Calculated properties

With HSE06, we obtain for MgRh2NiC in P4/mmm, #123 ((110)-plane biaxial strain: -2.4%) a computed band gap of 0.00 eV.
With r2SCAN, we obtain for Ba2ScO3F in P4/nmm, #129 (constrained to the Ba2YO3F lattice) a computed band gap of 4.25 eV.
Calculations on Cu2ZnIn2Se4S in Cm, #8 with HSE06 yield a computed band gap of 1.02 eV.
Calculations on Sn3S2Se4 in P-3m1, #164 with HSE12s yield a computed band gap of 1.26 eV.
Calculations on Mn5Al2 in R-3m with PBEsol+DMFT yield a computed band gap of 0.00 eV.
With HSE06, we obtain for CaPdTe in P-6m2, #187 (constrained to the SrPdTe lattice) a computed band gap of 0.00 eV.
Calculations on WSeS (tungsten sulfide selenide) in P-6m2, #187 (periodic 2/2 multilayer) with LDA yield a computed band gap of 0.71 eV. When WSeS (P3m1) is measured, the optical gap is 1.84 eV (film, 1 layer, photoluminescence band centre).
Calculations on Au2InAg2Sb in P-4m2, #115 with SOGGA yield a computed band gap of 0.00 eV.
With evGW0@r2SCAN, we obtain for tetragonal perovskite strontium zirconium trioxide a computed band gap of 5.71 eV.
With revTPSS, we obtain for Sc2Zr2Ag in I4/mmm, #139 a computed band gap of 0.00 eV.
Calculations on HfTiSi2O8 in C222 (-0.75% uniaxial strain along [010]) with HSE06 yield a computed band gap of 4.05 eV.
With DD-r2SCANH, we obtain for SrPb2Br5Cl in Cm, #8 (constrained to the CaPb2Br5Cl lattice) a computed band gap of 5.22 eV.
With r2SCAN, we obtain for Ti4CN2 in I4/mmm (on the lattice of Hf4CN2) a computed band gap of 0.00 eV.
Calculations on MgRuAl in Pmmm with HSE06 yield a computed band gap of 0.00 eV.
With GW (G0W0 from r2SCAN), we obtain for ordered AlP0.5Sb0.5 in R3m, #160 a computed band gap of 1.01 eV.
With B1WC, we obtain for ordered AuBr0.5I0.5 in P4_2cm, #101 a computed band gap of 2.28 eV.
With HSE12s+SOC, we obtain for WS2O in P6/mmm, #191 a computed band gap of 0.00 eV.
Calculations on Pb2GeSeTe2 in Imm2, #44 with LDA yield a computed band gap of 0.31 eV.
Calculations on ZrSnS2Te2 in P3m1, #156 (uniaxially strained by -0.75% along [11-20]) with HISS yield a computed band gap of 0.00 eV.
Calculations on ordered SnZnSe1.5Te0.5 in Cm, #8 with r2SCAN+rVV10 yield a computed band gap of 0.48 eV.
With HSE06, we obtain for LaYSe3 in Fdd2, #43 a computed band gap of 2.43 eV.
With DD-RSH-CAM+SOC, we obtain for Cs2KZrOH5 in I4mm, #107 (uniaxially strained by +1% along [100]) a computed band gap of 4.74 eV.
With HSE06, we obtain for Ti3FeRh2 in P4/mmm, #123 a computed band gap of 0.00 eV.
Calculations on GeSi2 in P3m1 (+2.4% uniaxial strain along [0001]) with HSEsol yield a computed band gap of 0.96 eV.